## hexagonal Ru₂B₃ in P6₃/mmc, +1% biaxial strain in the (10-10) plane
LDA results
V/N: 9.2 A^3/atom
experimental value: unstrained Ru2B3 (P63/mmc): volume 9.36 Å³/atom (diffraction)

## orthorhombic palladium disulfide in Pbca
rev-vdW-DF2 results
a-axis lattice constant: 5.515 Å
lattice parameter b: 5.591 Å
lattice parameter c: 7.361 Å
theoretical density: 4.991 g/cm³
average nearest-neighbor distance: 2.182 Å
minimum distance from S to its nearest neighbors: 2.102 Å
experimental value: a = 5.46, b = 5.541, c = 7.531 Å (powder, on the paper's own axes), density 4.71 g/cm³ (orthorhombic)

## GeSnO2, sheet
LDA results
calculated E_gap: 2.54 eV

## rhombohedral Mg₂Zn₅STe₆ in R3m
PBE results
directional harmonic mean hole mass ⟨1/m_h*⟩⁻¹: 0.277 m0

## rhombohedral GaB₄N₅ in R3m
r2SCAN results
calculated E_gap: 2.77 eV

## hexagonal InBP₂ in P-6m2
r2SCAN results
average Fermi velocity: 2.946 10⁵ m/s

## trigonal InAl₂As₃ in P3m1, +2.4% uniaxial strain along [0001], other dimensions held
GFN1-xTB (tight binding) results
total energy per atom referenced to zero strain: 3.678 meV/atom
uniaxial tensile stress (negative in compression): 2.116 GPa

## triclinic Li₂CuW₂O₈ in P-1
LDA results
total magnetic moment per atom: 0.00 μB per atom

## trigonal ordered Zn₀.₅Hg₀.₅Se₀.₅Te₀.₅ in P3m1
HSE06 results
calculated lowest direct bandgap: 0.178 eV

## SiO2 in Pna21, +1.5% biaxial strain in the (001) plane
PBE results
remark: doubtful
directional harmonic mean hole mass ⟨1/m_h*⟩⁻¹: 2.045 m0

## monoclinic In₄Ga₂P₃As₃ in Cm
LDA results
ΔE_f: -0.24 eV atom⁻¹

## VSe2, sheet
PBE results
remark: doubtful
electronic DOS in a window of about ±0.2 eV centered on the Fermi energy: 0.486 states/eV per atom
electron spin polarization in an energy window around E_F: -14.63 %
highest spin moment of any atom: 0.744 Bohr magnetons

## orthorhombic Pb₃CdSeTe₃ in Pmmm
PBEsol results
remark: doubtful
Hill-averaged shear modulus G_H: 23.59 GPa
Young's modulus (Voigt–Reuss–Hill average): 60.95 GPa
polycrystalline Poisson's ratio ν (Hill average): 0.292
longitudinal wave velocity of the polycrystalline aggregate: 3.143 km s⁻¹
v_t (polycrystal): 1.704 km s⁻¹
Θ_D (elastic): 181.1 K

## Ta2NbN3 in P-6, -1% biaxial strain in the (10-10) plane
PBEsol results
remark: doubtful
electronic DOS in a window of about ±0.2 eV centered on the Fermi energy: 0.105 states/eV per atom

## high-temperature clinoenstatite (magnesium metasilicate) in C2/c, +1% uniaxial strain along [010]
rigid-ion Morse (force field) results
total energy per atom referenced to zero strain: 0.291 meV/atom
uniaxial tensile stress (negative in compression): 0.876 GPa

## C54 titanium disilicide, +2.4% biaxial strain in the (001) plane
r2SCAN results
electronic DOS in a window of about ±0.2 eV centered on the Fermi energy: 0.342 states/eV per atom